Simulation summary

Within PET-MAD-S 1.6 (machine-learned potential), KClF6 in R-3 is found to have a mean atomic volume of 13.8 Å^3/atom.
HfPdSi in C2/m was studied in r2SCAN, where its mean atomic volume equals 16.1 Å^3/atom. When HfPdSi (Pnma) is measured, the volume is 16.05 Å³/atom (diffraction).
Pb3CdSSeTe2 in Cm was studied in r2SCAN0+SOC, where its mean atomic volume equals 31.7 Å^3/atom.
MgBeGe2P4 in I-4 was studied in PBEsol, where its mean atomic volume equals 19.5 Å^3/atom.
ordered K0.5Rb0.5ClF in Cmcm was studied in HSE03, where its mean atomic volume equals 24.4 Å^3/atom.
Within HSE06, In4S2Te3Se in P1 (-2% biaxial strain in the (010) plane) is found to have a mean atomic volume of 32.4 Å^3/atom.
ordered HgS0.6Se0.2Te0.2 in Imm2 was studied in r2SCAN, where its mean atomic volume equals 28.5 Å^3/atom.
Within vdW-DF-cx, In5Mg3Ni4 in P-43m is found to have a mean atomic volume of 19.0 Å^3/atom.
Hf3TaN4 in P4/mmm was studied in PBEsol, where its mean atomic volume equals 11.2 Å^3/atom.
Within PET-OMat-S (machine-learned potential), SnPbK2As2 in P3m1 is found to have a mean atomic volume of 33.8 Å^3/atom.
Within PBEsol, ordered Mo0.5W0.5Au4 in Cmmm is found to have a mean atomic volume of 16.6 Å^3/atom.
CN in Pnnm (-0.5% biaxial strain in the (010) plane) was studied in r2SCAN, where its mean atomic volume equals 6.1 Å^3/atom.
ordered NbW0.5Mo0.5 in Cmm2 was studied in rev-vdW-DF2, where its mean atomic volume equals 16.7 Å^3/atom.
Mo2W3Ta in Cmm2 was studied in r2SCAN+SOC, where its mean atomic volume equals 16.1 Å^3/atom.
ordered InAs0.25Sb0.75 in Pmm2 ((001) plane strained biaxially by +1%) was studied in r2SCAN, where its mean atomic volume equals 33.8 Å^3/atom.
Within r2SCAN, LaCaBa2Sb2 in P-4m2 is found to have a mean atomic volume of 38.5 Å^3/atom.
Al4Ag2MoNb in P-4m2 was studied in PET-OMat-S (machine-learned potential), where its mean atomic volume equals 16.3 Å^3/atom.
Within r2SCAN, SrAgIn2Sn in I4mm is found to have a mean atomic volume of 27.0 Å^3/atom.
VTaN2 in Pmm2 was studied in PBEsol, where its mean atomic volume equals 9.6 Å^3/atom.
AlCo2Si2 in P-3m1 ((10-10) plane strained biaxially by -0.75%) was studied in PBEsol, where its mean atomic volume equals 11.9 Å^3/atom.
Ga2Au2GdSr in P-3m1 was studied in r2SCAN, where its mean atomic volume equals 23.2 Å^3/atom.
PtLaI in P-3m1 was studied in rev-vdW-DF2, where its mean atomic volume equals 33.1 Å^3/atom.
Within SevenNet-0 (machine-learned potential), NaLiSnO3 in C2 is found to have a mean atomic volume of 14.0 Å^3/atom.
ordered W0.25Mo0.75Ru in P-6m2 was studied in OFR2, where its mean atomic volume equals 14.5 Å^3/atom.